First-principles data

Q: What does DFT-PBEsol give for Zr2TiNbN4 (Pmmm) (remark: doubtful)?
A: The E_f is -1.74 eV atom⁻¹.

Q: What does DFT-PBE give for Nb2O5 (Cmmm) (uniaxial strain ε = +1.2% along [100])?
A: The longest Nb bond length in the first coordination shell is 2.233 Å and the mean ε_trans is -0.368 %.

Task: estimate the CHGNet 0.3.0 (machine-learned potential) result for WC-type NbN (P-6m2) (remark: without LO-TO splitting).
Answer: top zone-centre optical mode 514 cm⁻¹

Task: estimate the DFT-PBEsol result for In2GaAlO6 (Cm) (+2.25% [100]/[010] shear strain).
Answer: average distance from each atom to its closest neighbor 1.873 Å, shortest center-to-vertex distance in the O coordination polyhedron 1.766 Å and longest O bond length in the first coordination shell 1.870 Å

Q: What does PET-MAD-S 1.6 (machine-learned potential) give for B12PbGe (P4/mmm)?
A: The Hill-averaged shear modulus G_H is 53.31 GPa, the Young's modulus E in the Hill approximation is 142.9 GPa, the elastic constant C11 is 369.7 GPa, the elastic constant C12 is 43.66 GPa, the elastic constant C13 is 39.26 GPa and the elastic constant C33 is 363.4 GPa.

Task: estimate the PBEsol+D3 result for K4Na4SiGe3As8 (C2) (remark: doubtful: the k-points may have missed a band edge, or a crossing of bands).
Answer: electron band mass 0.15 m₀

Q: What does DFT-PBE give for cubic perovskite PbZrO3?
A: The relative total energy (Amm2 phase taken as zero) is 44.18 meV per atom.

Q: What does PET-MAD-S 1.6 (machine-learned potential) give for an isolated sheet of ZrPI (biaxially strained in plane by +2%)?
A: The minimum optical phonon frequency ω_min at the Γ point (imaginary modes negative) is 80.36 cm⁻¹.

Task: estimate the DFT-PBEsol result for Pb2HfTiO6 (P4mm) (+1% isotropic strain within the (001) plane).
Answer: calculated direct gap E_g,dir 2.739 eV

Task: estimate the DFT-PBEsol result for Mg5Co9P7 (P-6).
Answer: density of electronic states g(E) within roughly 0.4 eV on either side of the Fermi level 0.635 states/eV per atom

Q: What does DFT-PBEsol give for B1 TbAs (-2.25% isotropic strain within the (001) plane)?
A: The D(E_F) is 2.712 states/eV per atom, the average Fermi velocity is 0.534 10⁵ m/s, the spin polarization around the Fermi energy is -94.93 %, the maximum spin magnetic moment on a single atom is 5.816 μ_B, the total energy per atom referenced to zero strain is 17.24 meV per atom and the mean in-plane stress σ_∥ (positive = tensile) is -5.183 GPa.
In the lab, unstrained TbAs (Fm-3m) shows an ordered moment of 7.7 μB (for Tb, at a low temperature, by neutron diffraction).

Task: estimate the DFT-PBE result for CuAu-ordered GaSb0.5As0.5 (P-4m2).
Answer: cell volume per atom 26.8 Å3/atom

Q: What does DFT-PBE give for ilmenite NiTiO3 (R-3) (uniaxial strain ε = +1.2% along [1-100])?
A: The cell volume per atom is 10.3 Å3/atom.
Experimentally, unstrained NiTiO3 (R-3) has a volume of 10.11 Å³/atom (diffraction).

Task: estimate the DFT-PBE result for an isolated sheet of InGaSe3 (uniaxial ΔL/L_0 = -2% along the in-plane direction orthogonal to a shortest lattice vector).
Answer: average distance from each atom to its closest neighbor 2.513 Å, thickness t measured between outermost atomic centres 6.566 Å, shortest center-to-vertex distance in the Ga coordination polyhedron 2.359 Å, longest Ga bond length in the first coordination shell 2.545 Å and resulting in-plane strain in the transverse direction 0.730 %

Task: estimate the PBE+D3(BJ) result for Mo3ReS8 (P-6m2) (+1% isotropic strain within the (0001) plane).
Answer: lattice parameter a 3.177 Å, unit-cell edge length c 23.87 Å, ρ 5.814 g/cm3, average distance from each atom to its closest neighbor 2.402 Å, shortest center-to-vertex distance in the S coordination polyhedron 2.390 Å and longest S bond length in the first coordination shell 2.407 Å

Task: estimate the DFT-r2SCAN result for CaTiO2S (P4/mmm).
Answer: lattice parameter a 3.872 Å, unit-cell edge length c 4.922 Å, ρ 3.420 g/cm3 and average distance from each atom to its closest neighbor 2.202 Å